Simulation summary

SnO (Pmn21) | r2SCAN+D3(BJ) (remark: doubtful) | cell length b: 5.743 Å | c-axis length: 4.042 Å
scandium zirconium phosphide (Sc₈ZrP₆) (R3̄), at 1.5 GPa | PET-OMat-S (machine-learned potential) | mean atomic volume: 20.3 Å³ per atom
Cl₂SSb₂SeZn (Cm) | AM05 | calculated min. direct gap: 1.297 eV
FeNi5 (C2/m) | DFT-PBEsol | net spin moment: 0.95 μB per atom
CaB2F8 (P-3m1) | rev-vdW-DF2 | mean atomic volume: 12.4 Å³ per atom; vs measured: CaB2F8 (Pbca): volume = 12.56 Å³/atom (diffraction)
Ge₂O₈SiSn (Cmmm) | DFT-r2SCAN | conduction-band effective mass: 0.28 m_0
intermetallic Pd₂NiSn (P4/nmm) | DFT-HSE06 (remark: without LO-TO splitting) | highest phonon wavenumber at q = 0 (without LO–TO splitting): 227 cm⁻¹
cyanogen (Pbca), +2% biaxial strain in the (001) plane, other dimensions held | PET-OMat-S+D3(BJ) (machine-learned potential) | strain energy: 0.599 meV atom⁻¹ | mean in-plane stress (negative in compression): 0.194 GPa